trigonal Mg2ZnO3 (P-3m1) (ε = -3.6% along [0001], all other strain components zero) was studied in r²SCAN, where its static dielectric constant κ equals 11.8.

Al4Sb3P (P-43m) was studied in GGA-PBEsol (remark: doubtful), where its static dielectric constant κ equals 13.1.

Within GGA-PBEsol, spinel CdGa2O4 (-1% isotropic strain within the (001) plane) is found to have a static dielectric constant κ of 11.5.

Ba2ZrTiO6 (Fm-3m) (at 5 GPa) was studied in GGA-PBE, where its static dielectric constant κ equals 100.6.

Measurements on unstrained ZnSe (zincblende, F-43m) find a static permittivity of 9.2. ZnSe (F-43m) (on the lattice of ZnS) was studied in GGA-PBEsol, where its static dielectric constant κ equals 8.8.

Within GGA-PBEsol, orthorhombic AlGaB2N4 (Amm2) (under uniaxial strain of -2% in the [001] direction) is found to have a static dielectric constant κ of 10.5.

As measured, unstrained GaN (wurtzite, P63mc) has a static permittivity of 8.9 (298 K). wurtzite GaN (+2.4% isotropic strain within the (11-20) plane) was studied in r²SCAN, where its static dielectric constant κ equals 10.5.

Within GGA-PBE, delafossite LaCuO2 (R-3m) is found to have a static dielectric constant κ of 13.2.

Within r2SCAN+D3(BJ), hexagonal GeSiC2 (P-6m2) is found to have a static dielectric constant κ of 11.3.

Experiment gives ZnS (sphalerite, F-43m) a static permittivity of 8.32 (single crystal, clamped (constant strain)). Within GGA-PBE, zinc-blende ZnS (F-43m) (under uniaxial strain of +0.5% in the [110] direction) is found to have a static dielectric constant κ of 9.4.

When ZrTiO4 (alpha-PbO2 type, Pbcn) is measured, the static permittivity is 42.4 (ceramic, at 8.3 GHz). tetragonal ZrTiO4 (I41/amd) was studied in GGA-PBEsol, where its static dielectric constant κ equals 22.1.

Within GGA-PBEsol, rhombohedral ScCdInO4 (R3m) (pressure: 10 GPa) is found to have a static dielectric constant κ of 12.0.

monoclinic Si3GeO8 (C2) was studied in GGA-PBEsol, where its static dielectric constant κ equals 4.4.

Experiment gives unstrained AlAs (F-43m) a static permittivity of 10.06 (300 K, derived from the measured refractive index). Within GGA-PBE, cubic AlAs (under uniaxial strain of +2.4% in the [001] direction) is found to have a static dielectric constant κ of 11.7.

orthorhombic ScTaO4 (Cmmm) ((100) biaxial strain, ε∥ = -3%, ε⊥ = 0) was studied in GGA-PBEsol, where its static dielectric constant κ equals 33.9.

Experiment gives ZnTe (zincblende, F-43m) a static permittivity of 10.4. Within GGA-PBE, hexagonal ZnTe (P63mc) (remark: doubtful) is found to have a static dielectric constant κ of 11.6.

Within r²SCAN, LuYAl2O6 (Imm2) (on the lattice of LaYAl2O6) is found to have a static dielectric constant κ of 47.1.

Within GGA-PBEsol, O3-NaScO2 ((0001) biaxial strain, ε∥ = +3%, ε⊥ = 0) is found to have a static dielectric constant κ of 20.9.

Within r²SCAN, trigonal K3ClI2 (P-3m1) ((11-20) biaxial strain, ε∥ = +2.4%, ε⊥ = 0) is found to have a static dielectric constant κ of 5.7.

orthorhombic SnGeO4 (Cmmm) (under uniaxial strain of +1.5% in the [010] direction) was studied in GGA-PBE (remark: doubtful), where its static dielectric constant κ equals 15.4.

Within GGA-PBEsol, tetragonal YSc2InN4 (I-4m2) ((001) biaxial strain, ε∥ = +1.5%, ε⊥ = 0) (remark: doubtful) is found to have a static dielectric constant κ of 141.5.

delafossite CuInO2 (R-3m) was studied in GGA-PBEsol (remark: doubtful), where its static dielectric constant κ equals 8.8.

As measured, MgTe (P63mc) has a static permittivity of 6.1 (β, wurtzite). Within GGA-PBE, wurtzite MgTe (P63mc) is found to have a static dielectric constant κ of 8.0.

Measurements on CaCO3 (R-3c) find a static permittivity of 8 (calcite). calcite CaCO3 (R-3c) was studied in GGA-PBE, where its static dielectric constant κ equals 8.5.